{"compound": "ordered Cd₀.₂Zn₀.₈Se", "space_group": "R3m, #160", "system": "-1.5% biaxial strain in the (0001) plane", "lab value": "Cd0.2Zn0.8Se (alloy, zincblende, F-43m): band gap 2.37 eV (film, 300 K, spectroscopic ellipsometry)", "method": "hybrid DFT (HSE06)", "theoretical Eg [eV]": 1.87}
{"compound": "Ti₅Zr", "space_group": "P6̄2m, #189", "system": "on the lattice of Ti5Ta", "method": "HSEsol+SOC", "theoretical Eg [eV]": 0.00}
{"compound": "Rb₅AuI₄", "space_group": "I4/mmm, #139", "system": "+1.5% biaxial strain in the (001) plane", "method": "optPBE-vdW", "theoretical Eg [eV]": 3.08}
{"compound": "In₃P₂Sb", "space_group": "Cm, #8", "method": "DFT-PBEsol", "theoretical Eg [eV]": 0.00}
{"compound": "MgHg₄Se₄Te", "space_group": "I4̄m2, #119", "system": "+3.6% biaxial strain in the (001) plane, other dimensions held", "method": "HISS+SOC", "theoretical Eg [eV]": 0.28}
{"compound": "Cd₂Zn₄S₂TeSe₃", "space_group": "C2, #5", "system": "on the lattice of Mg2Zn4S2TeSe3", "method": "GLLB-SC", "theoretical Eg [eV]": 1.96}
{"compound": "ruthenium monoboride", "space_group": "Immm, #71", "method": "MN15-L", "theoretical Eg [eV]": 0.00}
{"compound": "Zn₅NiO₆", "space_group": "C2/m, #12", "system": "+1.5% shear strain between [100] and [010]", "method": "M08-HX", "theoretical Eg [eV]": 6.78}
{"compound": "AlSi", "space_group": "P2₁/m, #11", "method": "DFT (r2SCAN)", "theoretical Eg [eV]": 0.00}
{"compound": "Sr4SeS3", "space_group": "Pm-3m", "method": "DFT-PBEsol", "theoretical Eg [eV]": 2.20}
{"compound": "ordered Mg₀.₆Zn₀.₄O", "space_group": "Immm, #71", "method": "hybrid DFT (HSE06)", "theoretical Eg [eV]": 4.49}
{"compound": "NaIn₂GaI₄", "space_group": "P2/m, #10", "system": "-0.75% uniaxial strain along [001]", "method": "hybrid DFT (HSE06)", "theoretical Eg [eV]": 1.88}
{"compound": "ordered Hf₀.₇₅Zr₀.₂₅", "space_group": "Pmm2, #25", "method": "optB88-vdW", "theoretical Eg [eV]": 0.00}
{"compound": "KGaSe₃", "space_group": "Cmc2₁, #36", "method": "DFT-PBEsol", "theoretical Eg [eV]": 0.00}
{"compound": "wurtzite aluminum phosphide", "space_group": "P6₃mc, #186", "system": "at 1 GPa", "lab value": "AlP (zincblende, F-43m) at ambient pressure: band gap 2.45 eV (298 K, indirect)", "method": "AK13", "theoretical Eg [eV]": 3.15}
{"compound": "Mg3Hg5S5Te3", "space_group": "P3m1", "method": "M06-2X", "theoretical Eg [eV]": 2.00}
{"compound": "Co₇Cu", "space_group": "Fm3̄m, #225", "method": "DFT-PBEsol", "theoretical Eg [eV]": 0.00}
{"compound": "Cs3RbPd2Te4", "space_group": "C2", "system": "at 1 GPa", "method": "TASK", "theoretical Eg [eV]": 1.24}
{"compound": "copper monosulfide", "space_group": "P6₃mc, #186", "system": "+2.4% biaxial strain in the (0001) plane", "method": "AM05", "theoretical Eg [eV]": 0.00}
{"compound": "RbTaO3", "space_group": "Pm-3m", "system": "on the lattice of KTaO3", "method": "LMBJ", "theoretical Eg [eV]": 3.56}
{"compound": "WPt₂Cu", "space_group": "P4/mmm, #123", "system": "+1.5% biaxial strain in the (100) plane, other dimensions held", "method": "hybrid DFT (HSE06)", "theoretical Eg [eV]": 0.00}
{"compound": "InMoO₄F", "space_group": "C2/m, #12", "system": "at 1.5 GPa", "method": "hybrid DFT (HSE06)", "theoretical Eg [eV]": 5.49}
{"compound": "LaYO₂H₂", "space_group": "P4̄m2, #115", "method": "DFT (r2SCAN)", "theoretical Eg [eV]": 3.56}
{"compound": "CdHg₆Se₇", "space_group": "R3m, #160", "method": "hybrid DFT (HSE06)", "theoretical Eg [eV]": 0.00}
{"compound": "SrLaPSe", "space_group": "R3m, #160", "method": "hybrid DFT (HSE06)", "theoretical Eg [eV]": 1.62}
{"compound": "ordered Ba₀.₅Sr₀.₅Cl₂", "space_group": "R3̄m, #166", "method": "DFT-PBEsol", "theoretical Eg [eV]": 5.35}
{"compound": "Pd₂B", "space_group": "C2/m, #12", "system": "on the lattice of Ni2B", "method": "hybrid DFT (HSE06)", "theoretical Eg [eV]": 0.00}
{"compound": "TiCuAl₄", "space_group": "P3m1, #156", "method": "hybrid DFT (HSE06)", "theoretical Eg [eV]": 0.00}
{"compound": "HfReS₂Te₂", "space_group": "P3m1, #156", "method": "vdW-DF", "theoretical Eg [eV]": 0.00}
{"compound": "Ir₂Ni", "space_group": "P3̄m1, #164", "system": "+2% uniaxial strain along [11-20]", "method": "HISS", "theoretical Eg [eV]": 0.00}
{"compound": "CoZnSi", "space_group": "P2₁/m, #11", "method": "hybrid DFT (HSE06)", "theoretical Eg [eV]": 0.00}
{"compound": "Mg₃Ga₂O₆", "space_group": "R3m, #160", "method": "evGW0@r2SCAN", "theoretical Eg [eV]": 4.78}